At the PBEsol level, hexagonal AlInCd<sub>2</sub>O<sub>5</sub> [P6<sub>3</sub>/mmc] shows an electron effective mass of 0.18 m_e.
At the PBEsol level, orthorhombic AlInAsP [Pmm2] shows a shear modulus (Hill average) of 34.92 GPa, a Young's modulus (Hill average) of 89.77 GPa, a Poisson's ratio (Hill average) of 0.285, a Vickers hardness (empirical estimate) of 5.272 GPa and a longitudinal speed of sound in a polycrystal of 5.213 km/s.
According to PET-OMat-S (machine-learned potential), tetragonal LiScC<sub>2</sub> [P4/nmm] has an elastic constant C44 of 66.86 GPa, a Poisson's ratio (Hill average) of 0.203, a longitudinal speed of sound in a polycrystal of 8.180 km/s, a transverse speed of sound in a polycrystal of 4.992 km/s and an elastic Debye temperature of 743.0 K.
According to GFN1-xTB (tight binding), monoclinic VTi<sub>3</sub>C<sub>2</sub>N<sub>2</sub> [Cm] has a volume of 9 Å³/atom.
According to PET-OMat-S (machine-learned potential), monoclinic Al<sub>2</sub>Ga<sub>2</sub>NAs<sub>3</sub> [Cm] has a volume of 20 Å³/atom.
According to PBEsol, hexagonal CuAu<sub>2</sub> [P6<sub>3</sub>/mmc] has a formation energy of 0.0 eV/atom.
When CdS (P63mc) is measured, the formation enthalpy is -144.3 kJ/mol, or -0.7478 eV/atom (wurtzite, 298 K). At the AM05 level, wurtzite CdS shows a formation energy of -0.6 eV/atom.
Experimentally, TaLiO3 (R3c) at ambient pressure has a volume of 10.57 Å³/atom (293 K, diffraction). According to r2SCAN, paraelectric TaLiO<sub>3</sub> (at 8 GPa) has a volume of 10 Å³/atom.
In experiments on unstrained Y2O3 (Ia-3), the volume is 15.07 Å³/atom (298 K, diffraction). According to PBEsol, cubic Y<sub>2</sub>O<sub>3</sub> [Ia-3] (-1% biaxial strain in the (001) plane) has a volume of 15 Å³/atom.
At the rSCAN level, tetragonal TiHfPb<sub>2</sub>O<sub>6</sub> [P4mm] (remark: doubtful) shows an electron effective mass of 1.05 m_e.
Experiment gives Co (Fm-3m) a bulk modulus of 182 GPa (300 K). At the PBE level, face-centered cubic Co shows a bulk modulus of 214 GPa.
In experiments on LiNO3 (R-3c), a = 4.68, c = 15.23 Å (G0_1 type) and the density is 2.38 g/cm³ (given as specific gravity). At the PBEsol level, LiNO₃ [#167] shows a lattice constant a of 4.688 Å, a lattice constant c of 14.89 Å, a density of 2.424 g/cm³ and a mean distance to the nearest neighbour of 1.435 Å.
At the HSE06@PBE level, rhombohedral AgAuCl<sub>2</sub> [R3m] shows a computed smallest direct gap of 1.119 eV.
At the PBEsol level, InAl4Sb5 [R3m] (remark: without LO-TO splitting) shows a highest zone-center phonon of 323 cm-1.
At the HSE06 level, cubic MnTiPb<sub>2</sub>O<sub>6</sub> [Fm-3m] (remark: not the ground state) shows a largest spin moment on one atom of 2.844 μB.
According to PBEsol+SOC, rhombohedral AlCu [R-3m] has a density of states within about 0.2 eV of the Fermi level of 0.347 states/eV per atom and a mean Fermi velocity of 8.700 10⁵ m/s.